## P2O3 [P-1]
HSE06+D3 results
computed direct band gap: 1.86 eV
ρ_calc: 2.64 g cm⁻³
energy above the convex hull of competing phases: 45 meV per atom
lab value: P2O3 (P21/m): density 2.135 g/cm³ (294 K, dilatometry)

## orthorhombic In₃AsSe₃ [Pmn2₁]
HSE06 results
computed direct band gap: 1.01 eV

## beta-MgCl2 [P-3m1]
HSE06 results
computed direct band gap: 6.99 eV
lab value: MgCl2 (R-3m): band gap 9.2 eV

## Ruddlesden-Popper PbBa₂O₄
HSE06 results
computed direct band gap: 3.11 eV

## orthorhombic CrLiSiO₄ [Pnma]
HSE06 results
computed direct band gap: 4.56 eV
ρ_calc: 3.75 g cm⁻³
energy above the convex hull of competing phases: 26 meV per atom

## tetragonal VLi₃O₄ [I-42m]
PBEsol results
computed direct band gap: 4.14 eV
lab value: VLi3O4 (Pmn21): optical gap 3.87 eV (single crystal, UV-visible transmission edge)

## monoclinic SiTeO₄ [P2₁/m]
HSE06 results
computed direct band gap: 5.78 eV
computed fundamental gap including spin–orbit effects: 5.26 eV

## LaAl2As3 [Cmc21]
HSE06 results
computed direct band gap: 1.05 eV
computed fundamental gap including spin–orbit effects: 1.03 eV

## monoclinic CuLiO₂ [C2/m]
HSEsol results
computed direct band gap: 2.85 eV
ρ_calc: 4.73 g cm⁻³
energy above the convex hull of competing phases: 20 meV per atom

## monoclinic Cr₂GeO₅ [C2/c]
HSE06 results
computed direct band gap: 4.32 eV
computed fundamental gap including spin–orbit effects: 4.29 eV

## orthorhombic WLaN₃ [Pca2₁]
HSE06 results
computed direct band gap: 1.71 eV
computed fundamental gap including spin–orbit effects: 1.71 eV
ρ_calc: 9.46 g cm⁻³
energy above the convex hull of competing phases: -53 meV per atom
lab value: WLaN3 (R3c): smallest direct gap 2.2 eV (powder), band gap 1.2 eV (powder)

## monoclinic ZnSr₂O₃ [C2/c]
HSE06 results
computed direct band gap: 4.18 eV
ρ_calc: 5.25 g cm⁻³
energy above the convex hull of competing phases: 13 meV per atom

## orthorhombic ZnCu₂SiTe₄ [Pmn2₁]
HSE06 results
computed direct band gap: 1.25 eV
lab value: ZnCu2SiTe4 (tetragonal, I-42m): band gap 1.47 eV

## monoclinic CaBaLi₃PN₄ [P2₁]
PBE0 results
computed direct band gap: 3.89 eV
ρ_calc: 3.62 g cm⁻³
energy above the convex hull of competing phases: 6 meV per atom

## trigonal Bi₂Te₃ [P-3m1]
HSE06 results
computed direct band gap: 1.03 eV
lab value: Bi2Te3 (R-3m): smallest direct gap 0.18 eV

## orthorhombic Ti₃Ce₂Rb₂O₁₀ [Cmce]
HSE06 results
computed direct band gap: 2.00 eV
computed fundamental gap including spin–orbit effects: 1.95 eV
ρ_calc: 5.42 g cm⁻³
energy above the convex hull of competing phases: 3 meV per atom

## monoclinic Al₃TeS₂ [Cm]
HSE06 results
computed direct band gap: 2.31 eV
computed fundamental gap including spin–orbit effects: 2.19 eV

## beta-SiB₃
HSE06 results
computed direct band gap: 2.18 eV
ρ_calc: 2.48 g cm⁻³
energy above the convex hull of competing phases: -38 meV per atom
lab value: band gap 2.0 eV (diffuse reflectance), density 2.52 g/cm³ (orthorhombic)

## orthorhombic PtRb₆Te₂ [Immm]
HSE06 results
computed direct band gap: 2.80 eV

## Cs2MnSe2 [P2/m]
HSE06 results
computed direct band gap: 2.54 eV

## cubic RbH [Pm-3m]
HSE06 results
computed direct band gap: 4.34 eV
lab value: RbH (Fm-3m): band gap 4.91 eV (powder, optical transmission)

## tetragonal MgLaBaAsO₆ [P4₂/mmc]
HSE06 results
computed direct band gap: 4.62 eV
computed fundamental gap including spin–orbit effects: 4.61 eV

## monoclinic CaNaHO [P2₁/m]
HSE06 results
computed direct band gap: 5.22 eV

## monoclinic NiBeF₆ [P2₁/c]
HSE06 results
computed direct band gap: 3.64 eV